[r2SCAN] MgScPt (Cmcm), -3% equibiaxial strain in (001) (remark: without LO-TO splitting): ω_max(Γ) = 366 1/cm
[r2SCAN] Y₂In (P6₃/mmc), +2.4% uniaxial deformation along [1-100] (remark: without LO-TO splitting): ω_max(Γ) = 166 1/cm
[PBEsol] NbTiAl (Imma) (remark: without LO-TO splitting): ω_max(Γ) = 493 1/cm
[PET-OMat-S (machine-learned potential)] Rh3Sb (I4/mmm) (remark: without LO-TO splitting): ω_max(Γ) = 211 1/cm
[PBEsol] CsNaHgTe₂ (I-4m2) (remark: without LO-TO splitting): ω_max(Γ) = 198 1/cm
[r2SCAN] Rb3CdH5 (I4/mcm), +1.6% biaxial strain in the (001) plane (remark: without LO-TO splitting): ω_max(Γ) = 1427 1/cm
[MACE-MPA-0 (machine-learned potential)] Ba₂PdO₄ (Cmmm) (remark: without LO-TO splitting): ω_max(Γ) = 442 1/cm
[r2SCAN] WPt2 (Immm), -1.5% uniaxial strain along [100] (remark: without LO-TO splitting): ω_max(Γ) = 188 1/cm
[r2SCAN] Cu₂ZnSiSe₂Te₂ (Fmm2), -1% uniaxial deformation along [001] (remark: without LO-TO splitting): ω_max(Γ) = 371 1/cm
[SevenNet-0 (machine-learned potential)] Ni2AgAu (P2/m) (remark: without LO-TO splitting): ω_max(Γ) = 238 1/cm
[r2SCAN] CrSi₂ (I4/mmm) (remark: without LO-TO splitting): ω_max(Γ) = 505 1/cm; vs experiment: CrSi2 (P6422): highest zone-centre phonon = 456 cm⁻¹ (single crystal, 295 K, circularly polarised Raman)
[rVV10] TiSnTaSe₆ (P3m1), -1% equibiaxial strain in (10-10) (remark: without LO-TO splitting): ω_max(Γ) = 272 1/cm
[PBEsol] HfGa₅ (Cmmm) (remark: without LO-TO splitting): ω_max(Γ) = 212 1/cm
[r2SCAN] In5AlAs3P3 (P3m1) (remark: without LO-TO splitting): ω_max(Γ) = 382 1/cm
[r2SCAN+rVV10] CrGa2Se4 (P-3m1), on the lattice of CrGa2S4 (remark: without LO-TO splitting): ω_max(Γ) = 314 1/cm
[HISS] CrAl4 (Im-3m) (remark: without LO-TO splitting): ω_max(Γ) = 432 1/cm
[r2SCAN] wurtzite ZnSe, +0.5% uniaxial deformation along [11-20] (remark: without LO-TO splitting): ω_max(Γ) = 213 1/cm; vs experiment: unstrained ZnSe (zinc blende, F-43m): highest zone-centre phonon = 205 cm⁻¹ (powder, 300 K, Raman scattering)
[r2SCAN] AlAsS₄ (I-4) (remark: without LO-TO splitting): ω_max(Γ) = 453 1/cm
[PET-MAD-S 1.6 (machine-learned potential)] AlGeP (P3m1) (remark: without LO-TO splitting): ω_max(Γ) = 440 1/cm
[r2SCAN+D3(BJ)] Hg₂Te₂Se₃S (Cm), +1.5% equibiaxial strain in (001) (remark: without LO-TO splitting): ω_max(Γ) = 306 1/cm
[PET-OMAD-S (machine-learned potential)] Cd₄PbSTe₄ (R3m) (remark: without LO-TO splitting): ω_max(Γ) = 255 1/cm
[HSE06] OsP₄ (C222₁), in the FeP₄ lattice (remark: without LO-TO splitting): ω_max(Γ) = 638 1/cm
[LDA] Sn₆STe₅ (P-3m1) (remark: without LO-TO splitting): ω_max(Γ) = 187 1/cm
[SevenNet-l3i5 (machine-learned potential)] Ta₇Mo (Cmmm) (remark: without LO-TO splitting): ω_max(Γ) = 175 1/cm